Calculated properties

When GeS2-II is calculated with r2SCAN+rVV10, the formation energy is -0.40 eV atom⁻¹. In the lab, GeS2 (phase not stated) shows a formation enthalpy of -125.4 kJ/mol (298 K). When a (101) slab of demicheleite-(I) (BiIS) in Pnma, no. 62 is calculated with r2SCAN+rVV10, the surface energy σ is 0.22 J m-2. When CuErH in R-3m, no. 166 (face: (0 0 1)) is calculated with a learned potential, on slabs that it relaxed and DFT didn't, the area-weighted surface energy of the Wulff shape (MLIP-relaxed slabs, no DFT relaxation) is 1.15 J m-2, the relative area of the predominant {hkl} family on the equilibrium crystal shape (ECS), from MLIP-optimized slabs without DFT reoptimization is 38 %, the equilibrium crystal shape (ECS) flatness (slabs relaxed by ML potential, not DFT) is 1.2, the elongation of the Wulff construction from slabs optimized with a machine learning interatomic potential but not with DFT is 1, the equilibrium morphology sphericity (slabs optimised by ML potential, not by DFT) is 0.95 and the A({001})/A_total in the Wulff construction (slabs relaxed by MLIP only, not DFT) is 14 %. We ran r²SCAN on InNiSb in R-3m, no. 166 and found that its V/N is 20.1 Å³/atom. When a rock-salt NZr(100) slab in Fm-3m, no. 225 is calculated with r²SCAN, the surface energy σ is 1.59 J m-2. We ran RPBE on the (011) surface of NbPS in Immm and found that its DFT (RPBE) adsorption energy for H* is -0.03 eV, its DFT (RPBE) adsorption energy for S* is 0.02 eV and its ΔE_H* − ΔE_S* (RPBE) is -0.05 eV. We ran VASP (HSE06 single points, Freysoldt) on Al–V_O pair (threefold O site) in 4-nm-thick HfO2 on 2.7-nm-thick SiO2 and found that its binding energy E_bind is 1.26 eV, its memory window ΔV_th is 3.80 V, its log10 of the retention time in seconds is 2.01 and its log10 erase time (s) is -3.43. We ran the study of doping limits (r2SCAN, against HSE06's band edges) on N2SnSr in I-42d, no. 122 and found that its p-type doping limit above the VBM is 0.50 eV, its n-type dopability limit below the conduction-band minimum (CBM) is -0.35 eV and its larger of the n-type and p-type doping limits is 0.50 eV. We ran r2SCAN+rVV10 on Br6Na3Sm in R-3, no. 148 and found that its volumetric mass density is 3.75 g/cm3 and its decomposition energy (negative if stable) is 36 meV/atom. When a NiS4Ti2(103) slab in C2/m, no. 12 is calculated with r2SCAN+rVV10, the work function φ is 5.18 eV. When an IrLaSi3(100) slab in I4mm, no. 107 is calculated with r²SCAN, the surface energy σ is 1.30 J m-2. We ran vdW-DF3-opt2 on Cl2La2Sb in R-3m, no. 166 and found that its magnetic moment is 0.00 Bohr magnetons per atom. When the (121) surface of LaAg2 in Imma is calculated with GGA-PBE, the surface energy σ is 0.74 J m-2. When PdGa in P213 is calculated with r²SCAN, the V/N is 14.8 Å³/atom. As measured, PdGa (P213) has a volume of 14.68 Å³/atom (295 K, diffraction). When CN3Th4 in Pm-3m, no. 221 is calculated with GGA-PBE, the V/N is 17.8 Å³/atom. When an Al substitutional on Ti in ilmenite O3SnTi is calculated with r2SCAN+rVV10, against HSE06's band edges, the depth of the donor charge transition level from the CBM is 1.89 eV. We ran r2SCAN+rVV10 on BaAg4S3 in P1 and found that its V/N is 22.9 Å³/atom. We ran r²SCAN on the (001) surface of Ba2Sc3Rh9 in Immm and found that its surface energy σ is 0.18 J m-2. When HgNaO4P in Cmcm, no. 63 is calculated with HSE06 with spin-orbit coupling, the HSE06 direct–fundamental gap difference including SOC is 0.37 eV and the decrease in the HSE06 bandgap on including SOC is 0.05 eV. We ran r2SCAN+rVV10 on Ce2MoN3 in Immm, no. 71 and found that its V/N is 14.1 Å³/atom. When NdBiOS2 in P4/nmm is calculated with r²SCAN, the V/N is 22.6 Å³/atom. When CoBe7Al4 in R-3m is calculated with r²SCAN, the volumetric mass density is 3.11 g/cm3, the decomposition energy (negative if stable) is 37 meV/atom, the E_coh is 3.93 eV atom⁻¹ and the density of states at the Fermi energy is 0.21 per eV per atom. When AlF4Na in C2/m, no. 12 is calculated with r²SCAN, the formation energy is -3.58 eV atom⁻¹. We ran our DFT code (PBE) on Ni3Zn on Co/Ni(111) at a temperature of 150 °C and found that its energy change of the most favourable swap with the second atomic layer is 0.22 eV, its energy change upon adsorption of CO is -1.69 eV, its C-O stretch freq. (CO, top site) is 2029 cm-1 and its CO surface coverage is 0.50 ML. When GeSiZr in Cmcm, no. 63 (spin-restricted) is calculated with r²SCAN, the V/N is 17.5 Å³/atom. We ran HSE on AgF16Li3O8Re4 in Pmm2, no. 25 and found that its theoretical bandgap is 2.32 eV. We ran HSE on NbMoO5Cl in P21/m and found that its theoretical bandgap is 2.90 eV. When Ge with 50% Si, doped with 10^19.6 cm⁻³ Ga, grown at 900 °C is calculated with our DFT code (r2SCAN), the log10 hole carrier concentration (cm-3) is 19.60 and the thermodynamic supersaturation is -0.519 eV. When La3CuSnS7 in P63 is calculated with r²SCAN, the formation energy is -1.79 eV atom⁻¹. We ran r²SCAN on CaPoO3 in Pnma and found that its V/N is 15.1 Å³/atom. We ran r2SCAN+rVV10 on a LaPPt(101) slab in I41md, no. 109 and found that its surface energy σ is 1.54 J m-2. When AlClO in Pmmn, no. 59 is calculated with r2SCAN+rVV10, the V/N is 14.7 Å³/atom. When it is measured, the volume is 16.71 Å³/atom (diffraction).